First-principles data

When NiAuIn2 [Fm-3m, cubic] is calculated with r2SCAN, the shear modulus is 10 GPa and the Young's modulus is 30 GPa.
We ran r2SCAN on Co11Ga24P [I4/mmm, tetragonal] and found that its shear modulus is 60 GPa and its Young's modulus is 156 GPa.
When DySbTe3 [P2/m, monoclinic] is calculated with rev-vdW-DF2 (remark: with spin-orbit coupling), the energy above competing phases is 41 meV/atom.
When the (102) surface of ZnIn2GeP4 [I-42m] is calculated with r2SCAN, the ionization energy is 5.44 eV.
When Cs4SrH6 (11-20) [R-3c, rhombohedral] is calculated with r2SCAN, the ionization energy is 3.69 eV.
We ran r2SCAN on Sr8Cr7WO32 [P1, triclinic] and found that its shear modulus is 28 GPa and its Young's modulus is 73 GPa.
When ZnAlAsS [R3m, rhombohedral] is calculated with HSE06, the volume is 21.5 Å³ per atom.
When Bi4GeTe7 [P-3m1, trigonal] is calculated with the study of doping limits (r2SCAN+rVV10, against HSE06's band edges), the n-type doping limit below the conduction-band bottom is 0.527 eV and the p-type doping limit above the valence-band top is 0.38 eV.
When LaGaTe2 (021) [Pmc21, orthorhombic] is calculated with r2SCAN+rVV10, the surface energy is 0.38 J/m².
In the lab, CaSO4 (anhydrite, Cmcm) shows an electronic permittivity of 2.5 (polycrystal, at optical frequencies). When monazite-type CaSO4 [P21/c, monoclinic] is calculated with r2SCAN, the electronic permittivity by r2SCAN is 2.72.
When Zr3P (100) [P42/n, tetragonal] is calculated with PBEsol, the work function is 3.45 eV.
When Cd3(PO4)2 (011) [P21/c, monoclinic] is calculated with r2SCAN, the ionization energy is 6.99 eV.
We ran r2SCAN+rVV10 on antiperovskite Fe3NiN and found that its formation energy is -0.07 eV per atom.
We ran r2SCAN on Zr6C3O2 [C2/m, monoclinic] and found that its formation energy is -1.69 eV per atom.
When ZrAuIn [F-43m, cubic] is calculated with r2SCAN, the volume is 22.5 Å³ per atom.
As measured, Mn5Si3O12 (Ia-3d) has a volume of 10.40 Å³/atom (diffraction). We ran r2SCAN+U on Mn5Si3O12 [I41/a, tetragonal] and found that its volume is 10.4 Å³ per atom.